Crystal & Symmetry & System & Theory & Remark & Result & experiment \\
\hline
NiYC & I41md, no. 109 & - & DFT (r2SCAN) & - & ρ 6.62 g/cm3; signed distance to the hull of all other phases (positive above) 254 meV per atom; E_coh 5.68 eV/atom; DOS at EF 0.63 per eV per atom & - \\
KIr2P2 & I4/mmm & - & DFT (PBEsol) & - & ρ 8.16 g/cm3; DOS at EF 0.24 per eV per atom & - \\
AlLiCs2Cl6 & Fm-3m, no. 225 & - & r²SCAN+rVV10 & without LO-TO splitting & highest optical phonon frequency at Γ 335 cm^-1 & - \\
NiCa2N2 & I4/mmm, no. 139 & - & r²SCAN+rVV10 & - & E_f -0.89 eV/atom & - \\
MoRuSi & Pnma & - & DFT (r2SCAN) & - & ρ 8.94 g/cm3; E_coh 5.93 eV/atom; DOS at EF 0.50 per eV per atom & - \\
In4Sn & P3m1 & wavelength: 633, thickness: 10 & PBEsol, for the best-conducting or the mean polarisation & - & energy ħω_pl of the lowest plasma resonance (highest-conductivity or mean polarisation) 11.27 eV & - \\
BaB2C6 & Fmm2, no. 42 & - & PBEsol, quasi-harmonic to first order & - & PBEsol coefficient of linear thermal expansion (CLTE) at 300 K, averaged over the three axes 2.7 ppm/K; linear thermal expansivity α averaged from 300 K to 1000 K using the PBEsol functional 4.1 ppm/K; PBEsol Grüneisen parameter γ at 300 K 0.54; isochoric thermal pressure coefficient at 300 K calculated with the PBEsol functional 0.77 MPa/K & - \\
TlHCO2 & C2/c, no. 15 & - & DFT (r2SCAN) & - & optical permittivity ε_opt 3.10; min ω_opt(Γ) -27 cm^-1; max. Gamma-point phonon frequency (incl. LO/TO splitting) 2870 cm^-1 & - \\
AlMoHf & Cmcm, no. 63 & - & DFT (r2SCAN) & - & calculated bandgap 0.00 eV & - \\
InNaSeS & R3m, no. 160 & - & a calculation of effective masses (r²SCAN on HSE06's structure, without spin-orbit coupling) & - & effective hole mass mh* along the direction of smallest mass 1.13 m0; hole effective mass in the heaviest direction 19.89 m0; energy separation between the highest and second-highest valence bands at the VBM k-point 0.00 eV; r2SCAN minimum direct CB1–CB2 splitting near the CBM 2.59 eV; minimum splitting between the top two valence bands near the VBM 0.00 eV; splitting between the spin-up and spin-down conduction band minima 0.00 eV & - \\
Zn3B2O6 & P-1, no. 2 & - & DFT (r2SCAN) & - & calculated bandgap 3.26 eV & - \\
LiNaAs2S4 & Pc, no. 7 & - & hybrid DFT (HSE06) & - & calculated Eg^dir 1.99 eV & - \\
chalcopyrite CdSnP2 & I-42d & - & r²SCAN with independent particles and r²SCAN's gap & - & high-frequency dielectric constant ε∞ in the independent-particle approximation 10.94; spread in the absorption edge across light polarizations 0.10 eV & electronic permittivity 10 (chalcopyrite) \\
WC-type MoN & P-6m2, no. 187 & - & DFT (r2SCAN) & - & ρ 9.06 g/cm3; signed distance to the hull of all other phases (positive above) 140 meV per atom; E_coh 5.62 eV/atom; DOS at EF 0.53 per eV per atom & MoN (hexagonal): density 9.2 g/cm³ (298 K) \\
PtPdPo2 & P-3m1, no. 164 & - & DFT (PBE) & - & total magnetic moment per atom 0.00 μ_B/atom & - \\
IrRh3YLi & R3m, no. 160 & - & DFT (r2SCAN) & the magnetic order is undecided & total magnetic moment per atom 0.11 μ_B/atom & - \\
K2MgF4 & I4/mmm & - & DD-r²SCANH & - & calculated bandgap 12.75 eV & - \\
CsSbB2O6 & R-3c, no. 167 & - & r²SCAN, of the electrons alone, at long wavelengths & - & refractive index 1.666; Δn 0.133 & - \\
LuPtSn & F-43m & - & DFT (r2SCAN) & - & electrical resistivity of a square nanowire 8 nm wide at 300 K (r2SCAN) 50.2 μΩ cm & - \\
LaThB4C4 & P4/m & - & DFT (r2SCAN) & - & total magnetic moment per atom 0.00 μ_B/atom & - \\
NaPF6 & P6322 & - & r²SCAN+rVV10 & - & average volume per atom 15.0 A^3/atom & NaPF6 (Fm-3m): volume 13.79 Å³/atom (diffraction) \\
ZnBaRaN2 & P4/mmm, no. 123 & - & r²SCAN+rVV10 & - & B0 59 GPa & - \\
Ir2SrSi2 & I4/mmm, no. 139 & wavelength: 800, thickness: 10 & PBE, for the best-conducting or the mean polarisation & - & energy ħω_pl of the lowest plasma resonance (highest-conductivity or mean polarisation) 15.55 eV & - \\
Bi2InLa & Cmcm, no. 63 & - & DFT (r2SCAN) & - & E_f -0.68 eV/atom & - \\
InAuMgLi & F-43m, no. 216 & - & DFT (r2SCAN) & - & E_f -0.51 eV/atom & - \\
MnGeP2 chalcopyrite & - & - & r²SCAN+rVV10 & - & m*_DOS,e 0.76 m0; m*e along the lightest axis 0.59 m0; effective electron mass mn* in the direction of largest mass 1.40 m0; vertical energy gap from the conduction band edge to the next band up 0.15 eV; hole DOS mass 3.00 m0; effective hole mass mh* along the direction of smallest mass 1.02 m0 & - \\
ScB3C3 & P63/mcm, no. 193 & - & hybrid DFT (HSE06) & - & calculated bandgap 0.00 eV & - \\
Sn4Se3Cl2 & P-3m1, no. 164 & - & r²SCAN+rVV10 & - & average effective mass of the heavier carrier 0.43 m0 & - \\
NbKSe2 & P63mc, no. 186 & - & r²SCAN+rVV10, an upper bound & - & polar well depth -2.6 meV per atom & - \\
fergusonite NbLaO4 & C2/c, no. 15 & - & DFT (r2SCAN) & - & εs 23.7 & static permittivity 19.3 (microwave dielectric ceramic) \\
Cs2PdBr4 & P4/mmm & - & r²SCAN+rVV10 & - & principal EFG component Vzz at Br 37.45 10²¹ V/m²; EFG asymmetry parameter η at Br 0.20; ⁷⁹Br NQR frequency 140.65 MHz; ⁷⁹Br quadrupolar coupling constant CQ 279.53 MHz & - \\
InCsC2O6 & R-3, no. 148 & temperature: 300 & Boltzmann equation in PET-MAD, on a structure that the potential relaxed and DFT didn't & - & average lattice thermal conductivity at 300 K from the Boltzmann transport equation with a machine-learned potential 1.57 W/m·K; highest principal lattice thermal conductivity at 300 K from the Peierls–Boltzmann equation with a machine-learned force field 1.84 W/m·K; min. principal κL (300 K, BTE, MLIP) 1.01 W/m·K; ratio of largest to smallest principal lattice thermal conductivity at 300 K from the phonon Boltzmann equation with a machine-learnt potential 1.82; MLIP-BTE average κ_lat at 300 K with no isotope scattering 1.58 W/m·K; phonon ⟨Γ/ω⟩ at 300 K (MLIP, BTE) 3.9 % & - \\